Simulation summary

At the r2SCAN level, Ca5RhIn2 (space group I4/mcm) shows a volume of 29.9 Å³/atom.

According to r2SCAN, YGa3N4 (space group Cm) has a volume of 13.0 Å³/atom.

At the r2SCAN level, η-Nb3Fe3N (space group Fd-3m) shows a volume of 13.4 Å³/atom.

At the r2SCAN+U level, NaVSi2O6 pyroxene shows a volume of 10.7 Å³/atom. When it is measured, the volume is 10.70 Å³/atom (diffraction).

At the r2SCAN level, Ta2Te (space group P21/m) shows a volume of 20.6 Å³/atom.

According to r2SCAN+rVV10, B2 ScZn (space group Pm-3m) has a volume of 18.3 Å³/atom. As measured, ScZn (Pm-3m) has a volume of 18.80 Å³/atom (diffraction).

According to r2SCAN, Er3InS6 (space group Pnnm) has a volume of 20.8 Å³/atom.

According to r2SCAN, KEr2CuSe4 (space group Cmcm) has a volume of 25.0 Å³/atom. When KEr2CuSe4 (Cmcm) is measured, the volume is 24.69 Å³/atom (diffraction).

At the HSE06+D3 level, AgAlTe2 (space group I-42d) shows a volume of 29.2 Å³/atom. As measured, it has a volume of 29.31 Å³/atom (diffraction).

At the r2SCAN+rVV10 level, Cu2CdSnSe3S (space group Cm) shows a volume of 23.3 Å³/atom.

According to r2SCAN, zinc blende SnC has a volume of 16.1 Å³/atom.

At the r2SCAN+rVV10 level, TaWTe4 (space group Pmn21) shows a volume of 26.2 Å³/atom.

According to r2SCAN, Pt32Be (space group Pm-3m) (no spin) has a volume of 15.2 Å³/atom.

At the r2SCAN level, Ba18Sr35CaO54 (space group P1) shows a volume of 18.4 Å³/atom.

According to r2SCAN, NaGeSbO5 (space group C2/c) has a volume of 12.4 Å³/atom. Experiment gives it a volume of 12.40 Å³/atom (diffraction).

According to r2SCAN+rVV10, CuTlAs (space group P4/nmm) has a volume of 21.3 Å³/atom.